Computed values

| formula | space group | system | functional | remark | atomic volume [Å³ per atom] | lab value |
|---|---|---|---|---|---|---|
| trigonal GeSi2 | P-3m1, no. 164 | -1.2% biaxial strain in the (0001) plane | r2SCAN | - | 20.6 | - |
| BaSrHf2O6 | P4/mmm | +1% uniaxial strain along [001] | PBEsol | - | 14.2 | - |
| rhombohedral divanadium trioxide | R-3m, no. 166 | +0.8% biaxial strain in the (0001) plane | PET-MAD-S 1.6 (machine-learned potential) | - | 18.4 | unstrained V2O3 (R-3c): volume = 9.86 Å³/atom (diffraction) |
| orthorhombic IrCoRuSi6 | Imm2, no. 44 | - | SevenNet-l3i5 (machine-learned potential) | doubtful: it relaxed to a cell whose proportions differ from the given one's by over 8% | 14.1 | - |
| orthorhombic MoW2Si6 | C222, no. 21 | -1% biaxial strain in the (001) plane | PBE | - | 13.5 | - |
| zinc-blende CdS | F-43m | at 4 GPa | PBE | - | 24.5 | CdS (F-43m) at ambient pressure: volume = 24.81 Å³/atom (diffraction) |
| MgCdHF3 | Cmcm | - | optB88-vdW | - | 12.6 | - |
| hexagonal RuHfP | - | - | PET-MAD-S 1.6 (machine-learned potential) | - | 14.9 | - |
| tetragonal NiCoSi4 | I41/amd, no. 141 | +1.6% uniaxial strain along [110] | MACE-MPA-0 (machine-learned potential) | - | 13.2 | - |
| orthorhombic manganese monotelluride | Cmc21, no. 36 | -0.75% uniaxial strain along [010] | PBEsol | - | 29.0 | unstrained MnTe (P63/mmc): volume = 25.25 Å³/atom (diffraction) |
| monoclinic WVSi4 | C2/m, no. 12 | +2% biaxial strain in the (001) plane | MACE-MPA-0 (machine-learned potential) | - | 13.5 | - |
| tetragonal lead zirconate titanate 50/50 | P4mm, no. 99 | - | revPBE | doubtful: it relaxed to a cell whose proportions differ from the given one's by over 8% | 15.3 | - |